r²SCAN gives Ta5Ga3C in P63/mcm a density ρ of 13.78 g/cm^3, an energy relative to competing phases of -5 meV atom⁻¹, a cohesive energy of the solid of 6.64 eV atom⁻¹ and a DOS at the Fermi level of 0.24 per eV per atom.

r²SCAN gives Eu1 O3 Si1 in Cmc21 an atomic volume of 14 Å^3/atom.

r²SCAN predicts that Y3ScO6 in R-3 has a density ρ of 4.80 g/cm^3, an energy relative to competing phases of -5 meV atom⁻¹ and a cohesive energy of the solid of 7.22 eV atom⁻¹.

r²SCAN predicts that Ni1 O4 Os1 in P2/c has a density ρ of 8.50 g/cm^3, an energy relative to competing phases of 10 meV atom⁻¹, a cohesive energy of the solid of 5.18 eV atom⁻¹ and a DOS at the Fermi level of 0.05 per eV per atom.

G0W0 from r2SCAN gives KCaCl3 in Pm-3m a min. Eg^dir (G0W0, r2SCAN start) of 8.23 eV and an offset of the smallest direct gap above the band gap in G0W0 starting from r2SCAN of 0.30 eV.

r²SCAN predicts that Cr3 Cs1 O8 in P-3 has a density ρ of 3.53 g/cm^3 and a cohesive energy of the solid of 4.89 eV atom⁻¹.

r²SCAN predicts that La1 Li1 O2 in P21/c has an atomic volume of 13 Å^3/atom.

PBE predicts that TiTa2Os5 in P4/mmm has an enthalpy of formation of -0.1 eV atom⁻¹.

r2SCAN+rVV10 gives B7 Co4 Te2 W7 in Cm a magnetic moment of 0.0 μ_B/atom.

r²SCAN predicts that C2 F2 Gd4 Se1 in R-3m has a maximum atomic magnetic moment μ_max of 6.95 μ_B, a net magnetization of 0.00 T and an energy by which FM order is favored over the best competing order of -2 meV per magnetic atom.

HSE06 predicts that As1 Hg1 K1 in P63/mmc has an enthalpy of formation of -0.4 eV atom⁻¹.

r2SCAN+U gives Co2 F12 Rb5 in P4/m (remark: the magnetic order is undecided) a maximum atomic magnetic moment μ_max of 3.14 μ_B, a net magnetization of 0.17 T and an energy by which FM order is favored over the best competing order of 0.0 meV per magnetic atom.

r²SCAN predicts that Eu2InC in P4/mmm has a maximum atomic magnetic moment μ_max of 6.94 μ_B, a net magnetization of 0.79 T, a Fermi-level spin polarization magnitude of 9 % and an energy by which FM order is favored over the best competing order of -9 meV per magnetic atom.

r2SCAN+rVV10 gives Mn1 O6 Sb2 Sc1 in P-1 an atomic volume of 15 Å^3/atom.

r2SCAN+rVV10 predicts that rhombohedral KNbO3 in R3m has an atomic volume of 13 Å^3/atom. Measurements on KNbO3 (P4mm) find a volume of 12.98 Å³/atom (diffraction).

PBE predicts that NaCdVO4 in Cmcm has a density ρ of 4.27 g/cm^3, an energy relative to competing phases of -36 meV atom⁻¹ and a cohesive energy of the solid of 4.81 eV atom⁻¹.

r2SCAN+rVV10 predicts that Cd5 K2 Mn3 P6 in R3m has a density ρ of 4.56 g/cm^3 and a cohesive energy of the solid of 2.89 eV atom⁻¹.

r2SCAN+rVV10 predicts that Br3 Cs1 Sr1 in Pnma has a density ρ of 3.84 g/cm^3, an energy relative to competing phases of 19 meV atom⁻¹ and a cohesive energy of the solid of 3.72 eV atom⁻¹.

r2SCAN+U+rVV10 predicts that Mn3 O12 Si4 in P4/nbm has an enthalpy of formation of -2.7 eV atom⁻¹.

r²SCAN predicts that Ac1 Li1 O6 Tc2 in R-3 has a magnetic moment of 0.0 μ_B/atom.

r²SCAN gives LaCuZn3 in Cmcm a magnetic moment of 0.0 μ_B/atom.

r²SCAN predicts that Cs1 S8 Sc5 in C2/m has an enthalpy of formation of -2.2 eV atom⁻¹.

HSE06 gives ordered In0.5Al0.5P in I-42d a theoretical Eg of 2.4 eV. When In0.5Al0.5P (alloy, F-43m) is measured, the smallest direct gap is 2.61 eV (film, 6e+17 carriers per cm³, p-type cladding layer in laser structure, photoreflectance).

HSE06 predicts that Hf1 O3 Zn1 in R3c has a theoretical Eg of 5.4 eV.

AFQMC on cohesion (with the RPA's size correction) predicts that In1 P1 S4 in I-4 has an auxiliary-field QMC cohesive energy E_coh of 3.52 eV atom⁻¹ and a fraction of the cohesive energy due to electron correlation of 50 %.

r²SCAN predicts that MnCr4VS8 in Pm has an enthalpy of formation of -1.1 eV atom⁻¹.

r²SCAN gives As2 Cs1 F7 in P-1 a theoretical minimum vertical gap between the valence and conduction bands of 5.32 eV.

PBEsol+DMFT at 600 K, paramagnetic gives Ca1 Cu2 La2 O6 in I4/mmm (double counting: following, kelvin: 600) a maximum single-axis long-lived local moment of the paramagnetic phase from DMFT of 0.8 μ_B and a largest unscreened (instantaneous) local moment along one axis within DMFT of 0.91 μ_B.

r2SCAN+rVV10 gives Ca1 F3 Rb1 in I4/mcm a density ρ of 3.53 g/cm^3, an energy relative to competing phases of -10 meV atom⁻¹ and a cohesive energy of the solid of 4.90 eV atom⁻¹. In the lab, Ca1 F3 Rb1 (cubic perovskite, Pm-3m) shows a density of 3.429 g/cm³ (298 K, X-ray density).

an estimate of Eu²⁺'s light (r2SCAN+U ΔSCF and a learned potential's force constants) predicts that Ca1 F4 Lu2 O2 in P-3m1 has an estimated Stokes shift of the Eu²⁺ emission of 0.18 eV and an estimated spectral width of the luminescence band of divalent europium at 300 K of 172 meV.

r2SCAN+U gives Co1 Ni3 O4 in Pm-3m an atomic volume of 9 Å^3/atom.

PBE predicts that Au1 Ba3 I3 O2 in R32 has an enthalpy of formation of -1.9 eV atom⁻¹.